Calculated properties

crystal & space group & system & functional & remark & result & measured \\
\hline
HfTe2 & P63mc & - & r²SCAN+D3(BJ) & without LO-TO splitting & highest zone-center phonon 188 cm-1 & - \\
HfZrPb & P4/nmm & - & HSEsol & - & theoretical band gap 0.00 eV & - \\
BaMgRh2N2 & No. 123 & lattice parameters set to CaMgRh2N2 values & SG4 & without LO-TO splitting & highest zone-center phonon 821 cm-1 & - \\
Ir2Co4AlGa5 & I4/mmm & - & HSE06 & - & density of states within about 0.4 eV of the Fermi level 0.290 states/eV per atom; spin polarisation near the Fermi level -29.79 %; largest spin moment on one atom 1.312 μB & - \\
Hf3Fe2Ni & P4/mmm & - & BLYP & - & theoretical band gap 0.00 eV & - \\
AlB2-type MnB2 & - & +3.38% shear deformation between [0001] and [11-20] & LDA & - & magnetic moment 0.00 μB/atom & unstrained MnB2 (P6/mmm): saturation moment per atom 0.19 μB (per Mn atom, corrected for Mn3B4 impurity) \\
ZrNiSi & No. 12 & - & HSE03 & - & density of states within about 0.2 eV of the Fermi level 0.560 states/eV per atom & - \\
MgSiO3 & No. 12 & - & HSE06+BSE & - & binding energy of the lowest direct exciton 0.919 eV; energy of the lowest bright exciton 5.996 eV; refractive index at 589 nm with excitons 1.701 & MgSiO3 (enstatite): refractive index 1.65 (approximate average index) \\
ZrSnTe & P4/nmm & - & PET-OMAD-S (machine-learned potential) & - & shear modulus (Hill average) 50.63 GPa; Young's modulus (Hill average) 127.4 GPa; elastic constant C11 136.4 GPa; elastic constant C12 79.70 GPa; elastic constant C13 48.86 GPa; elastic constant C33 162.7 GPa & - \\
fergusonite YTaO4 & No. 15 & at p = 4.5 GPa & r2SCAN & - & theoretical band gap 4.67 eV & YTaO4 (C2/c) at ambient pressure: band gap 5.0 eV (transmittance) \\
zinc-blende CoN & - & -4.5% axial strain in the [110] direction & optB88-vdW & - & density of states within about 0.2 eV of the Fermi level 0.733 states/eV per atom; mean Fermi velocity 4.785 10⁵ m/s; energy relative to the unstrained cell 9.984 meV/atom; uniaxial stress, positive in tension -7.277 GPa & - \\
CdZn4Se2Te3 & No. 160 & - & r2SCAN & without LO-TO splitting & highest zone-center phonon 224 cm-1 & - \\
Na2InAlSe4 & No. 82 & - & r2SCAN & without LO-TO splitting & highest zone-center phonon 364 cm-1 & - \\
MnSn2 & No. 140 & - & N12 & - & formation energy -0.20 eV/atom & formation enthalpy -27.4 kJ/mol (tetragonal, 298 K) \\
Zn2SSe & No. 122 & - & PBEsol & - & volume 20.7 Å³/atom & - \\
ZnTiN2 & No. 122 & - & optB88-vdW & doubtful: it includes the strain energy of another functional's geometry & formation energy -1.03 eV/atom & - \\
β-Si3N4 & - & - & PBEsol & - & static dielectric constant 8.3 & static permittivity 7.9 (ceramic, hot-pressed, at 10 GHz) \\
Cs4Sr4AsPBi2 & I4mm & - & r²SCAN+D3(BJ)+SOC & doubtful & hole mass (harmonic mean over directions) 0.695 m_e & - \\
Rb2PdS2 & Immm & +1% uniaxial strain along [100], other dimensions held & PBEsol & - & theoretical band gap 1.04 eV & - \\
Ca2Al2In & Immm & - & r2SCAN & - & density of states within about 0.2 eV of the Fermi level 0.560 states/eV per atom; Drude plasma energy (mean over directions) 4.872 eV; resistivity times mean free path, ρλ (mean over directions) 15.22 10⁻¹⁶ Ω m² & - \\
CaHAs & No. 62 & - & r2SCAN & doubtful & mean electronic relative permittivity 7.180; long-wavelength refractive index (mean over directions) 2.680 & - \\
CoNi8 & I4/mmm & - & r2SCAN & without LO-TO splitting & highest zone-center phonon 280 cm-1 & - \\
Mo5W & No. 65 & - & HSE06 & - & density of states within about 0.4 eV of the Fermi level 0.427 states/eV per atom & - \\
Cd2Fe3Si & No. 166 & (0001) plane strained biaxially by +2.4%, remaining dimensions unchanged & HSE06 & - & magnetic moment 1.42 μB/atom & - \\
Nb5Mo & Cmmm & -2.4% uniaxial strain along [010] & PBEsol & - & theoretical band gap 0.00 eV & - \\
Ba3Mn2O5 & No. 71 & lattice parameters set to Ba3Cu2O5 values & HISS & - & magnetic moment 0.73 μB/atom & - \\
Cu2GeO3 & No. 44 & - & PBEsol & - & volume 11.7 Å³/atom & - \\
NbNi2 & No. 71 & lattice parameters set to NbPt2 values & r2SCAN & - & density of states within about 0.2 eV of the Fermi level 0.927 states/eV per atom; mean Fermi velocity 3.619 10⁵ m/s & - \\
SnSi3C2Ge2 & No. 25 & - & PBEsol & - & volume 16.3 Å³/atom & - \\
In3Ga3Sb5As & No. 156 & - & PET-OMat-S (machine-learned potential) & - & bulk modulus 40 GPa & - \\
Ga2Al2As3Sb & Cmm2 & +3% uniaxial strain along [010], other dimensions held & PBEsol & - & energy relative to the unstrained cell 7.805 meV/atom; uniaxial stress, positive in tension 3.350 GPa & - \\
Tl2PtF6 & No. 225 & - & r2SCAN & - & formation energy -1.84 eV/atom & - \\